Calculated properties

BaMoSbO6 (P312, #149) by rVV10 => electronic density of states near the Fermi level (within about 0.4 eV) 0.276 states/eV per atom
NaAuSe2(010) (P21/c, #14), thickness t = 8.4 Å by r²SCAN => E_surf 0.65 J/m2
LiHTe(110) (Pmc21, #26), thickness t = 7.4 Å by LDA => CBM depth below vacuum 2.66 eV
TaAsO5 (P4/n, #85) by SevenNet-l3i5+D3(BJ) (machine-learned potential) => mean atomic volume 12.6 A^3/atom
Zn8SeTe7 (P3m1, #156), neutral Te vacancy (VTe) (site 1 of 7), 48-atom cell, chemical potentials of the pure elements by N12 (remark: doubtful: it includes the strain energy of another functional's geometry) => formation energy 3.30 eV
chalcopyrite CuBSe2, W substitutional on Cu (WCu), site fraction 1/8 by HSE => calculated largest gap near E_F 0.513 eV, calculated electronic gap between occupied and empty levels 0.000 eV, total spin magnetic moment of the cell 1 μ_B, largest local magnetic moment (spin contribution) 0.539 μ_B
argutite (GeO2), (100) facet, thickness t = 4.4 Å by LDA => calculated minimum direct band gap 2.715 eV [experimental value: bulk GeO2 (rutile, P42/mnm): band gap 4.6 eV (single crystal, spectroscopic ellipsometry)]
AuInTe2 (Pccm, #49) by r²SCAN+D3(BJ) => m_e* 0.25 m0